Crystal	Space group	lab value	Method	Result
Ca2Tl2In2N	P-3m1, #164	-	r²SCAN	density 6.96 g/cm³; energy above competing phases 99 meV/atom; cohesive energy 3.01 eV/atom; states at Fermi level 0.43 per eV per atom
ZnO	Cmmm, #65	ZnO (P63mc): volume = 11.90 Å³/atom (293 K, diffraction)	r²SCAN	volume 11 Å³ per atom
Ba3Sc4O9	R-3m, #166	-	r2SCAN+rVV10	shear modulus 70 GPa; Young's modulus 179 GPa
CoRuAl2	Fm-3m, #225	-	r²SCAN	volume 12 Å³ per atom
LaLuO3	Cm, #8	-	r²SCAN	shear modulus 56 GPa; Young's modulus 149 GPa
(NH4)2ThW6(S2)6S2Cl14	R-3, #148	-	HSE06+D3	magnetic moment 0.0 μB per atom
Sc2HfPt3SnSb2	I-4m2, #119	-	r2SCAN+rVV10	formation energy -1.2 eV per atom
CsAuTlIn3	P4/nmm	-	r2SCAN+rVV10	magnetic moment 0.0 μB per atom
Ni5Pt4 (301)	I4/mmm, #139	-	r²SCAN	surface energy 1.8 J/m²
Fe13Cu2Si4	R-3m, #166	-	r²SCAN	volume 11 Å³ per atom
natisite-type Li2TiGeO5	-	-	DD-RSH-CAM with spin-orbit coupling	calculated band gap 7.8 eV
Hf2Pt2In	P42/mnm	-	r²SCAN	bulk modulus 169 GPa